Calculated properties

At the PBEsol+D3(BJ) level, ordered Ga0.6Al0.4P0.2As0.8 in No. 8 shows a CBM effective mass of 0.07 m_e.
At the r²SCAN level, a neutral Mn-on-Sb antisite in MnSbSe2I in C2/m (30-atom cell) shows an average outward displacement of the defect's nearest neighbors of -0.085 Å and a maximum host-atom displacement Δr_max of 0.222 Å.
According to DFT-LDA, the (0001) surface plane of hcp titanium (9.2 Å thick film) has a surface energy per unit area of 2.24 J/m2. Experiment gives Ti (P63/mmc) a mean surface energy of 1.7 J/m².
According to GGA-PBE, Nb2Ti2C3N in No. 139 has a mean density of states in a window of roughly ±0.4 eV centred on EF of 0.329 states/eV per atom.
At the DFT-LDA level, a two-dimensional structure of Ge4H (remark: doubtful: the gap is so narrow that the bands may be crossed or inverted) shows a calculated direct band gap of 0.036 eV.
According to GGA-PBE, the (11-20) surface plane of ordered TaAs0.5P0.5 in No. 187 (10.1 Å thick film) has a work function φ of 4.26 eV.
According to TPSS, B substituting for C in Si2CGe in Pmn21 (25% B) has a mean density of states in a window of roughly ±0.4 eV centred on EF of 0.098 states/eV per atom.
At the LAK level, Mg9Te8S in Cm (close pair) (remark: doubtful: it includes the strain energy of another functional's geometry) shows a pair interaction energy E_int (negative values indicate attraction) of -0.011 eV.
According to SevenNet-0+D3(BJ) (machine-learned potential), a two-dimensional structure of Bi3SbTe6 in No. 6 (1L) has an E_f of -0.14 eV per atom.
According to HSE, the (010) surface plane of ordered Ga0.25Al0.75P0.25Sb0.75 in No. 8 (8.5 Å thick film) has an EA of 3.98 eV.
At the MACE-MPA-0 (machine-learned potential) level, Na2Sn5Bi in No. 139 shows an E_f of -0.12 eV per atom.
At the r²SCAN level, vacancy-ordered double perovskite rubidium hexachlorostannate in No. 225 shows an E_f of -1.76 eV per atom. In experiments on Rb2SnCl6 (Fm-3m), the formation enthalpy is -1529 kJ/mol (single crystal, 298 K).
According to PBE+D3(BJ), Nb5S8 in No. 12 has a cell volume per atom of 17.4 Å3/atom.
At the r²SCAN level, the (100) surface plane of HfPtGe2 in No. 31 (3.9 Å thick film) (remark: doubtful) shows a mean density of states in a window of roughly ±0.2 eV centred on EF of 0.313 states/eV per atom.
According to SevenNet-l3i5 (machine-learned potential), fcc iridium has a cell volume per atom of 14.6 Å3/atom. Experimentally, it has a volume of 14.15 Å³/atom (diffraction).
At the GGA-PBE level, a neutral Ge vacancy in a sheet of GeSe (36-atom cell, Se-rich) shows an E_form of 0.83 eV.
At the HSE level, a two-dimensional structure of Cr2F3Cl3 (remark: doubtful) shows an EA of 4.21 eV.
At the GGA-PBE level, wurtzite zinc oxide in No. 186 shows a calculated direct band gap of 0.762 eV. Measurements on it find a band gap of 3.2 eV (wurtzite).
At the SevenNet-l3i5 (machine-learned potential) level, substitutional lead on the aluminum site in GaAlO3 in No. 161 (substitution level 1/8) shows an energy of substitution of 7.64 eV.
According to GGA-PBE, HfSiC2 in No. 156 has a hole eff. mass (directional harmonic avg.) of 1.045 m_e.
At the DFT-LDA level, the (110) surface plane of MgNi2Ga in No. 225 (8.3 Å thick film) shows a mean density of states in a window of roughly ±0.2 eV centred on EF of 0.490 states/eV per atom.
According to GGA-PBEsol, Cs3RbAu7Sn2 in R3m has an E_f of -0.32 eV per atom.
According to GGA-PBE, the (100) surface plane of CuBiOTe in No. 129 (6.1 Å thick film) (remark: doubtful) has a mean density of states in a window of roughly ±0.2 eV centred on EF of 0.155 states/eV per atom.
At the DFT-LDA level, the (100) surface of Sr4MgZnN4 in Cmmm (8.1 Å film) shows an ionization potential of 2.77 eV.
According to vdW-DF2, the (001) surface plane of karrooite (magnesium dititanate) (15.2 Å thick film) has an ionization potential of 6.22 eV.
According to BLYP, the (100) surface plane of TiNbO4 in No. 119 (3.9 Å thick film) (remark: doubtful) has a total magnetic moment per atom of 0.00 Bohr magnetons per atom.
According to GGA-PBEsol, the (100) surface plane of Ir3Ni2 in No. 12 (11.3 Å thick film) has a work function φ of 5.49 eV.
According to GGA-PBEsol, the (110) surface plane of fcc palladium (6.9 Å thick film) has a work function φ of 4.84 eV. Measurements on it find a work function of 5.2 eV (single crystal, (110) face, photoemission).
At the GGA-PBEsol level, the (11-20) surface plane of zinc tin nitride (ZnSnN2) in No. 187 (5.4 Å thick film) shows a work function φ of 4.68 eV. As measured, ZnSnN2 (Pna21) has a work function of 4.04 eV (film, (001) face, UPS).
At the WC level, a two-dimensional structure of CrSiTeS2 (remark: not the ground state; doubtful: it includes the strain energy of another functional's geometry) shows an E_f of -0.43 eV per atom.
At the PW91 level, Cr3Si-type triniobium aluminide shows a mean density of states in a window of roughly ±0.4 eV centred on EF of 1.330 states/eV per atom.
At the r²SCAN level, In4Sb3N in P-43m shows an E_f of 0.00 eV per atom.